First-principles data

Calculations on Cs2Ge2S5 (C2/c) with r2SCAN+rVV10 yield a net moment of 0.0 μB per atom.

With DFT-r2SCAN, we obtain for tetragonal bismuth oxybromide an electronic permittivity of 5.70, a lowest optical vibration at Γ of 53 cm⁻¹, a highest vibration at Γ, with the longitudinal shift of 522 cm⁻¹ and a mean frequency of the polar vibrations of 57 cm⁻¹.

In experiments on KCdCO3F (P-6m2), the optical gap is 5.11 eV (powder, diffuse reflectance). Calculations on KCdCO3F (P-6) with DFT-r2SCAN yield a calculated band gap of 3.7 eV.

Calculations on mercurous bromide (I4/mmm) with r2SCAN+D4 yield a density-of-states mass of the electrons of 0.83 mₑ, an electrons' least distance to the next band, among the states near their edge of 4.02 eV, an electron mass in the lightest direction of 0.17 mₑ, an electron mass in the heaviest direction of 0.94 mₑ, an electrons' distance to the next band at their edge of 4.73 eV and a density-of-states mass of the holes of 4.41 mₑ.

Calculations on LaCd3InSe5 (P3m1) with DFT-r2SCAN yield a density of 5.43 g/cm³, an energy above competing phases of 66 meV/atom and a cohesive energy of 3.27 eV/atom.

With optB88-vdW, we obtain for NbHfTe (P4/nmm) a density of 9.42 g/cm³ and a states at Fermi level of 0.78 per eV per atom.

Calculations on Sn3SeS2 (Ama2) with DFT-HSE06 yield a calculated band gap of 0.9 eV.

Calculations on CrB-type ScSi (Cmcm) with phonons alone in r2SCAN, at 300 K yield a mean free path of electrons at 300 K in r2SCAN of 9.2 nm.

Calculations on Rb2Te5 (Cmcm) with r2SCAN+rVV10 yield a density of 4.96 g/cm³, an energy above competing phases of -20 meV/atom and a cohesive energy of 2.67 eV/atom.

Calculations on NbZr2CN2 (P3m1) (wavelength: 800, thickness: 10) with DFT-PBEsol yield a redness a* of -4, a yellowness b* of 53, a chroma C* of 53, a share of sunlight that a flat surface absorbs of 28 %, a transmittance of daylight through a film 10 nm thick of 63 % and a width of the hyperbolic range of photon energy of 0.00 eV.

With Boltzmann equation in r2SCAN+D4, we obtain for AlSiS3 (P-31m) (temperature: 300) a mean lattice thermal conductivity at 300 K by the Boltzmann equation in r2SCAN of 13.09 W/(m K), a lattice thermal conductivity in its worst direction at 300 K by the Boltzmann equation in r2SCAN of 1.64 W/(m K) and a share of the lattice thermal conductivity that is tunnelling between modes at 300 K by the Boltzmann equation in r2SCAN of 3 %.

With r2SCAN+rVV10, we obtain for BiCaSr (I4/mmm) a net moment of 0.0 μB per atom.